First-principles data

GAM run on NbS (P63/mmc), started as wurtzite finished: average volume per atom = 18.9 A^3/atom [measured: volume = 15.42 Å³/atom (diffraction)]
HSE06+BSE run on B3 aluminum phosphide, biaxially strained by -3% in the (111) plane finished: index of refraction at 589 nm (excitons included) = 3.129 [measured: unstrained AlP (zincblende, F-43m): refractive index = 3.027 (300 K)]
AFQMC run on tetragonal ZnLiCsS2 (I-4m2, tetragonal) finished: cohesion energy = 3.319 eV atom⁻¹
r²SCAN run on δ-TaNO, +1.5% biaxial strain parallel to (001), zero out-of-plane strain (remark: doubtful: two programs disagree under PBEsol) finished: ne − no = -0.054
HSE run on rhombohedral Ga5N3P2 (R-3m, rhombohedral) finished: average volume per atom = 12.0 A^3/atom
HSE run on tetragonal MoCs2OF5 (I4mm, tetragonal), biaxially strained by -1.2% in the (001) plane finished: strain perpendicular to the (001) plane = 1.270 %
MACE-MPA-0 (machine-learned potential) run on hexagonal WMo5H6 (P-62m, hexagonal) finished: G_VRH = 117.8 GPa, E_VRH = 313.8 GPa, maximum phonon frequency at Γ (simulation cell) = 1094 cm⁻¹, energy of mixing ΔE_mix (reference states: WH and MoH, both in space group P63/mmc) = 5.359 meV/atom, polycrystalline Poisson's ratio ν (Hill average) = 0.332, speed of sound (longitudinal, polycrystalline) = 6.645 km s⁻¹
PET-OMAD-S (machine-learned potential) run on Ti2SiGe (Amm2) finished: average volume per atom = 15.1 A^3/atom
HSE run on orthorhombic SnLaSiSb (Pmmm, orthorhombic) finished: average volume per atom = 25.2 A^3/atom
HSE run on L12 PtPd3 (Pm-3m) finished: density of states within about 0.2 eV of the Fermi energy = 1.300 states/eV per atom, average band velocity magnitude at EF = 3.270 10⁵ m/s
GGA-PBEsol run on tetragonal magnesium tin nitride (I41/amd, tetragonal) finished: elastic constant C33 = 256.7 GPa, elastic constant C44 = 159.2 GPa, polycrystalline Poisson's ratio ν (Hill average) = 0.193, speed of sound (longitudinal, polycrystalline) = 7.216 km s⁻¹, transverse acoustic velocity vT in polycrystalline form = 4.450 km s⁻¹, Debye temperature from elastic wave velocities = 653.5 K
AK13 run on monoclinic Mo2WS4Te2 (Cm, monoclinic), -1% strain applied along the [010] axis finished: theoretical band gap = 1.06 eV
r²SCAN run on orthorhombic NiPt2Mg (Cmmm, orthorhombic), +6.75% [010]/[100] shear strain (remark: without LO-TO splitting) finished: highest Γ-point phonon frequency = 355 cm⁻¹
GGA-PBEsol run on cubic spinel cadmium indate (remark: doubtful) finished: low-frequency dielectric constant = 11.3
PET-OMat-S (machine-learned potential) run on monoclinic InRb2CsCl4 (P2/m, monoclinic) finished: G_VRH = 6.80 GPa, E_VRH = 17.58 GPa, maximum phonon frequency at Γ (simulation cell) = 142.0 cm⁻¹, polycrystalline Poisson's ratio ν (Hill average) = 0.293, speed of sound (longitudinal, polycrystalline) = 2.765 km s⁻¹, transverse acoustic velocity vT in polycrystalline form = 1.496 km s⁻¹
GGA-PBEsol run on Mg2GeSiP4 (I-4) (remark: without LO-TO splitting) finished: highest Γ-point phonon frequency = 469 cm⁻¹
GGA-PBEsol run on tetragonal AgY2Cd (P4/mmm, tetragonal) finished: average volume per atom = 24.0 A^3/atom
DFT-LDA run on monoclinic Ti4As4Te3Se (C2, monoclinic) (remark: doubtful: it includes the strain energy of another functional's geometry) finished: formation energy = -0.80 eV atom⁻¹
GGA-PBEsol run on trigonal MgSrSbH (P3m1, trigonal) (remark: without LO-TO splitting) finished: highest Γ-point phonon frequency = 910 cm⁻¹
r²SCAN run on NbMo2Ir (Ama2) finished: average volume per atom = 15.9 A^3/atom
HSE run on tetragonal HfCa2S4 (I4/mmm, tetragonal) finished: average volume per atom = 24.3 A^3/atom
r²SCAN run on triclinic Tl2MgCaBr5Cl (P1, triclinic) finished: direction-averaged optical dielectric constant = 3.659, orientationally averaged refractive index in the long-wavelength limit = 1.913
rev-vdW-DF2 run on orthorhombic BiCa2Sb2 (Immm, orthorhombic), biaxially strained by -2.4% in the (100) plane finished: wavenumber of the lowest-lying optical phonon at the Brillouin zone centre (negative if imaginary) = 35.95 cm⁻¹
rigid-ion Morse (force field) run on Ni2SiO4 (Fd-3m), +1.6% biaxial strain in the (110) plane, other dimensions held finished: wavenumber of the lowest-lying optical phonon at the Brillouin zone centre (negative if imaginary) = 141.4 cm⁻¹